Computed values

spinel magnesium gallate (No. 227) by LDA => cell volume per atom 10.3 Å³ per atom
Fe2CoNi (No. 47) by PBEsol => cell volume per atom 10.8 Å³ per atom
ordered Hf0.5Zr0.5 (No. 187) by MACE-MPA-0 (machine-learned potential) => cell volume per atom 23.0 Å³ per atom
WHf3O8 (No. 21) by PBEsol => cell volume per atom 13.4 Å³ per atom
hcp hafnium (No. 194) by r2SCAN => cell volume per atom 22.2 Å³ per atom [observed: volume 22.38 Å³/atom (diffraction)]
ordered In0.25Ga0.75P (No. 8) by SevenNet-l3i5 (machine-learned potential) => cell volume per atom 22.3 Å³ per atom
CdSnAsP (Cc) by PET-OMat-S (machine-learned potential) => cell volume per atom 27.8 Å³ per atom
Ti4CdAlC2 (P-6m2) by PBEsol => cell volume per atom 14.1 Å³ per atom
Zr4Ni7Ge6 (No. 229) by SevenNet-l3i5 (machine-learned potential) => cell volume per atom 14.4 Å³ per atom
barium metaniobate (No. 162) by PBEsol => cell volume per atom 15.3 Å³ per atom [observed: BaNb2O6 (P21/c): volume 13.86 Å³/atom (diffraction)]
half-Heusler ZrNiSn (F-43m) by CHGNet 0.3.0 (machine-learned potential) => cell volume per atom 19.5 Å³ per atom [observed: volume 18.91 Å³/atom (diffraction)]
HfTiZrSe4Te2 (No. 8) by PBE+D3(BJ) => cell volume per atom 24.6 Å³ per atom